{"compound": "hexagonal TiCo6Si6", "space_group": "P6/mmm, no. 191", "method": "PBE", "density of states within about 0.4 eV of the Fermi level [states/eV per atom]": 0.636, "largest spin moment on one atom [μB]": 0.000}
{"compound": "MnNi2Ge2", "space_group": "Cmcm", "system": "-3% biaxial strain in the (100) plane", "method": "LDA", "remark": "doubtful", "longest distance from Mn to its first shell of neighbours [Å]": 2.708, "strain normal to the (100) plane [%]": 2.870}
{"compound": "trigonal HfSi5C5Sn", "space_group": "P3m1, no. 156", "system": "at 10 GPa", "method": "PET-OMat-S (machine-learned potential)", "volume [Å³/atom]": 12.4}
{"compound": "beta′-AgZn", "system": "ε_biax = -2% in the (001) plane", "method": "PET-OMAD-S (machine-learned potential)", "volume [Å³/atom]": 15.1, "experiment": "unstrained AgZn (Pm-3m): volume = 15.72 Å³/atom (diffraction)"}
{"compound": "orthorhombic BaSr2Ti3O9", "space_group": "Cmmm, no. 65", "method": "rigid-ion Morse (force field)", "remark": "without LO-TO splitting", "highest zone-center phonon frequency [cm-1]": 725}
{"compound": "cubic PdAg2Sn", "space_group": "Fm-3m, no. 225", "method": "PBE", "volume [Å³/atom]": 18.4}
{"compound": "BiInBr6", "system": "2D sheet, strained +4.8% along both in-plane axes", "method": "HSE06", "ionization energy [eV]": 7.93}
{"compound": "monoclinic CsRbGe2Br6", "space_group": "Pm, no. 6", "method": "LDA", "remark": "doubtful", "hole mass (harmonic mean over directions) [m_e]": 2.942}
{"compound": "tetragonal Ca122", "space_group": "I4/mmm, no. 139", "system": "constrained to the BaFe2As2 lattice", "method": "PBEsol", "density of states within about 0.2 eV of the Fermi level [states/eV per atom]": 0.873, "spin polarisation near the Fermi level [%]": -32.72, "largest spin moment on one atom [μB]": 2.622, "experiment": "unstrained CaFe2As2 (I4/mmm): ordered moment = 0.8 μB (for Fe)"}
{"compound": "orthorhombic Hf2ZrNbO8", "space_group": "Amm2, no. 38", "system": "under +4.5% shear between [001] and [010]", "method": "PBEsol", "mean distance to the nearest neighbour [Å]": 2.047, "shortest distance from Hf to its first shell of neighbours [Å]": 2.036, "longest distance from Hf to its first shell of neighbours [Å]": 2.565}
{"compound": "CdMnSe2", "space_group": "R-3m", "method": "RPBE", "remark": "doubtful: it includes the strain energy of another functional's geometry", "formation energy [eV/atom]": -0.42}
{"compound": "orthorhombic In2AlN3", "space_group": "Cmc2_1, no. 36", "system": "ε_biax = +0.75% in the (100) plane", "method": "PBEsol+D3", "hole mass (harmonic mean over directions) [m_e]": 0.284, "energy relative to the unstrained cell [meV/atom]": 1.327, "mean in-plane stress, positive in tension [GPa]": 2.066}
{"compound": "tetragonal Mg3Zn2O5", "space_group": "I4/mmm, no. 139", "system": "at 20 GPa", "method": "rigid-ion Morse (force field)", "volume [Å³/atom]": 8.5}
{"compound": "tetragonal CoRuTa4", "space_group": "P4/mmm, no. 123", "method": "AM05", "remark": "doubtful: it includes the strain energy of another functional's geometry", "formation energy [eV/atom]": 0.32}
{"compound": "hexagonal Hf3Si3N8", "space_group": "P-6, no. 174", "method": "PBE", "volume [Å³/atom]": 13.7}
{"compound": "rhombohedral yttrium orthoaluminate", "space_group": "R-3c, no. 167", "system": "ε_biax = -2% in the (0001) plane", "method": "PBE", "lattice constant a [Å]": 5.193, "lattice constant c [Å]": 12.87, "density [g/cm³]": 5.433, "mean distance to the nearest neighbour [Å]": 1.949, "shortest distance from Y to its first shell of neighbours [Å]": 2.221, "longest distance from Y to its first shell of neighbours [Å]": 2.221, "experiment": "unstrained YAlO3 (Pnma): density = 5.37 g/cm³ (298 K, Ce-activated)"}
{"compound": "rutile vanadium dioxide", "system": "uniaxially strained by +1% along [001]", "method": "PBEsol", "volume [Å³/atom]": 9.8, "experiment": "unstrained VO2 (P42/mnm): volume = 9.77 Å³/atom (diffraction)"}
{"compound": "orthorhombic KYNiO3", "space_group": "Imm2, no. 44", "method": "PBEsol", "density of states within about 0.2 eV of the Fermi level [states/eV per atom]": 0.278}
{"compound": "hexagonal LiNbNCl", "space_group": "P-6m2, no. 187", "method": "PBEsol", "remark": "doubtful: the k-mesh, or the interpolation on it, may be too coarse", "density of states within about 0.2 eV of the Fermi level [states/eV per atom]": 0.525}
{"compound": "hexagonal molybdenum phosphide", "space_group": "P-6m2, no. 187", "system": "ε_biax = -0.5% in the (0001) plane", "method": "PBE+D2", "volume [Å³/atom]": 14.3, "experiment": "unstrained MoP (P-6m2): volume = 14.35 Å³/atom (diffraction)"}
{"compound": "Ga4P2AsSb", "space_group": "Cm", "method": "r2SCAN", "remark": "without LO-TO splitting", "highest zone-center phonon frequency [cm-1]": 353}
{"compound": "GaInAl2N4", "space_group": "P2/m", "method": "AM05", "remark": "doubtful: it includes the strain energy of another functional's geometry", "formation energy [eV/atom]": -0.47}
{"compound": "rhombohedral MgZn4S5", "space_group": "R3m, no. 160", "method": "PET-OMat-S (machine-learned potential)", "formation energy [eV/atom]": -0.93}
{"compound": "CaIn2", "space_group": "P63/mmc", "system": "-2.4% biaxial strain in the (0001) plane", "method": "r2SCAN", "strain normal to the (0001) plane [%]": 1.215}
{"compound": "tetragonal GaBAs2", "space_group": "P-4m2, no. 115", "method": "PET-OMAD-S (machine-learned potential)", "volume [Å³/atom]": 17.8}
{"compound": "rhombohedral Ir2CoPdSi8", "space_group": "R-3m, no. 166", "method": "PBE", "volume [Å³/atom]": 15.1}
{"compound": "orthorhombic CsCu2Cl3", "space_group": "Cmcm, no. 63", "method": "PBEsol", "calculated band gap [eV]": 1.91, "experiment": "CsCu2Cl3 (Cmcm): optical gap = 4.33 eV (film, 90 K, optical absorption)"}
{"compound": "NaS", "space_group": "F-43m", "method": "PBEsol", "density [g/cm³]": 1.498, "mean distance to the nearest neighbour [Å]": 2.706, "lattice constant a [Å]": 6.249, "shortest distance from Na to another atom [Å]": 2.706, "experiment": "NaS (α, Na2O2 type, P-62m): density = 2.01 g/cm³"}
{"compound": "trigonal ScVBr6", "space_group": "P-31m, no. 162", "system": "constrained to the ScVCl6 lattice", "method": "r2SCAN", "net magnetic moment [μB/atom]": 0.25}
{"compound": "cubic Hf3TiO8", "space_group": "P-43m, no. 215", "method": "B3LYP", "calculated smallest direct gap [eV]": 5.448}
{"compound": "silicon-I", "method": "MACE-MPA-0 (machine-learned potential)", "shear modulus (Hill average) [GPa]": 49.17, "Young's modulus (Hill average) [GPa]": 124.0, "energy relative to the lonsdaleite structure [meV/atom]": 2.89, "Poisson's ratio (Hill average)": 0.261, "Vickers hardness (empirical estimate) [GPa]": 7.425, "longitudinal speed of sound in a polycrystal [km/s]": 8.158, "experiment": "shear modulus = 66.7 GPa (298 K, Voigt-Reuss-Hill average), Young's modulus = 160 GPa (298 K), Poisson's ratio = 0.28 (cubic), microindentation hardness = 1150 kgf/mm², longitudinal speed of sound = 8.4 km/s (298 K)"}
{"compound": "monoclinic silica", "space_group": "C2, no. 5", "method": "PBEsol", "shortest distance from Si to its first shell of neighbours [Å]": 1.611, "longest distance from Si to its first shell of neighbours [Å]": 1.643}